Computed values

Q: What does r²SCAN+D3(BJ) give for Hg3Bi2S2Cl8 in C2/m (+0.8% biaxial strain in the (100) plane)?
A: The computed band gap is 3.35 eV.
In experiments on unstrained Hg3Bi2S2Cl8 (C2/m), the band gap is 3.26 eV (optical measurement).

Task: estimate the DFT-r2SCAN result for Pd8SbP2 in C2/m.
Answer: computed band gap 0.00 eV

Q: What does PBEsol+DMFT give for LiCa2RuO6 in I4/m (under uniaxial strain of +0.8% in the [110] direction)?
A: The computed band gap is 0.00 eV.

Q: What does vdW-DF-cx give for C20H17ClN2O4 in P1?
A: The computed band gap is 3.32 eV.

Task: estimate the DFT-HSE06 result for B2 TiAu.
Answer: computed band gap 0.00 eV

Q: What does DFT-HSE06 give for β-CsPbBr3 (under uniaxial strain of -2% in the [100] direction)?
A: The computed band gap is 2.50 eV.

Task: estimate the HSE06+D3 result for triclinic NbS3 ((001) plane strained biaxially by +1.6%, remaining dimensions unchanged).
Answer: computed band gap 1.23 eV
As measured, unstrained NbS3 (P-1) has a band gap of 1.0 eV (photoconduction edge).

Task: estimate the PBEsol+SOC result for Co4Ga in I4/m (alternating spin-up and spin-down (001) planes).
Answer: computed band gap 0.00 eV